DFT results

F7FrRb2Si in P4/mbm by r²SCAN shifted to the HSE06 gap -> refractive index extrapolated to infinite wavelength 1.47, high-frequency relative permittivity 2.15, optical constant n at 589 nm 1.47, static electronic birefringence 0.007, Δn at 589 nm 0.008, V-number 100
FeIn2O4 in I4_1/amd by r²SCAN+U shifted to the HSE06 gap -> refractive index extrapolated to infinite wavelength 2.00, high-frequency relative permittivity 3.98, optical constant n at 589 nm 2.07, static electronic birefringence 0.011, Δn at 589 nm 0.014, direct-transition absorption onset at α = 1 × 10⁴ cm⁻¹ 2.63 eV
BiI3 in P-31m by r²SCAN+rVV10 shifted to the HSE06 gap -> refractive index extrapolated to infinite wavelength 2.63, high-frequency relative permittivity 6.90, optical constant n at 589 nm 2.95, static electronic birefringence 0.064, Δn at 589 nm 0.118, V-number 5.8; vs expt.: BiI3 (R-3): refractive index 3.13 (single crystal, at 1000 nm), electronic permittivity 7.1 (in the basal plane), size of the birefringence 0.22 (single crystal, at 1200 nm, 295 K, uniaxial negative)
CeLi2O4Rb2 in C2/m by r²SCAN shifted to the HSE06 gap -> refractive index extrapolated to infinite wavelength 1.82, high-frequency relative permittivity 3.32, optical constant n at 589 nm 1.86, static electronic birefringence 0.095, Δn at 589 nm 0.108, V-number 30
C14H8O2N2Br2 in P-1 by r²SCAN+rVV10 shifted to the HSE06 gap -> refractive index extrapolated to infinite wavelength 2.07, high-frequency relative permittivity 4.27, optical constant n at 589 nm 2.57, static electronic birefringence 0.842, Δn at 589 nm 1.845, direct-transition absorption onset at α = 1 × 10⁴ cm⁻¹ 2.25 eV
CuF6Hf in C2/m by r²SCAN shifted to the HSE06 gap -> refractive index extrapolated to infinite wavelength 1.42, high-frequency relative permittivity 2.02, optical constant n at 589 nm 1.43, static electronic birefringence 0.017, Δn at 589 nm 0.019, V-number 88
B2MoO6 in Ibam by r²SCAN shifted to the HSE06 gap -> refractive index extrapolated to infinite wavelength 1.97, high-frequency relative permittivity 3.89, optical constant n at 589 nm 2.03, static electronic birefringence 0.161, Δn at 589 nm 0.192, V-number 22
C8H6N4 in P-1 by r²SCAN+rVV10 shifted to the HSE06 gap -> refractive index extrapolated to infinite wavelength 1.81, high-frequency relative permittivity 3.29, optical constant n at 589 nm 1.87, static electronic birefringence 0.325, Δn at 589 nm 0.374, V-number 20
ordered Ba0.5Ca0.5Bi2O4 in R3m by r²SCAN shifted to the HSE06 gap with spin–orbit coupling -> refractive index extrapolated to infinite wavelength 2.38, high-frequency relative permittivity 5.66, optical constant n at 589 nm 2.70, static electronic birefringence 0.003, Δn at 589 nm 0.152, direct-transition absorption onset at α = 1 × 10⁴ cm⁻¹ 2.21 eV
Ba5F2N4Pu in Amm2 by r²SCAN shifted to the HSE06 gap -> refractive index extrapolated to infinite wavelength 2.36, high-frequency relative permittivity 5.57, optical constant n at 589 nm 2.65, static electronic birefringence 0.055, Δn at 589 nm 0.160, direct-transition absorption onset at α = 1 × 10⁴ cm⁻¹ 2.15 eV
Ba4P2S in Fd-3m by r²SCAN+rVV10 shifted to the HSE06 gap -> refractive index extrapolated to infinite wavelength 2.32, high-frequency relative permittivity 5.36, optical constant n at 589 nm 2.66, direct-transition absorption onset at α = 1 × 10⁴ cm⁻¹ 2.27 eV, computed absorption onset energy minus bandgap 0.51 eV, direct-transition absorption onset at α = 10 × 10⁴ cm⁻¹ 2.66 eV
FSSr in C2/m by r²SCAN shifted to the HSE06 gap -> refractive index extrapolated to infinite wavelength 1.89, high-frequency relative permittivity 3.59, optical constant n at 589 nm 1.94, static electronic birefringence 0.194, Δn at 589 nm 0.211, V-number 30
C18H12ClCu2N4O2 in Ama2 by r²SCAN+rVV10 shifted to the HSE06 gap -> refractive index extrapolated to infinite wavelength 1.92, high-frequency relative permittivity 3.70, optical constant n at 589 nm 2.01, static electronic birefringence 0.408, Δn at 589 nm 0.474, V-number 13
In(SH)Se in Cmc21 by r²SCAN+rVV10 shifted to the HSE06 gap -> refractive index extrapolated to infinite wavelength 2.47, high-frequency relative permittivity 6.09, optical constant n at 589 nm 2.66, static electronic birefringence 0.103, Δn at 589 nm 0.182, direct-transition absorption onset at α = 1 × 10⁴ cm⁻¹ 2.47 eV
N2PoTh2 in I4/mmm by r²SCAN shifted to the HSE06 gap -> refractive index extrapolated to infinite wavelength 3.01, high-frequency relative permittivity 9.07, optical constant n at 589 nm 3.51, static electronic birefringence 0.226, Δn at 589 nm 0.574, direct-transition absorption onset at α = 1 × 10⁴ cm⁻¹ 2.11 eV
NiPdSb2Sc2 in Pm by r²SCAN shifted to the HSE06 gap with spin–orbit coupling -> refractive index extrapolated to infinite wavelength 4.06, high-frequency relative permittivity 16.5, optical constant n at 589 nm 4.63, static electronic birefringence 0.017, Δn at 589 nm 0.055, direct-transition absorption onset at α = 1 × 10⁴ cm⁻¹ 1.15 eV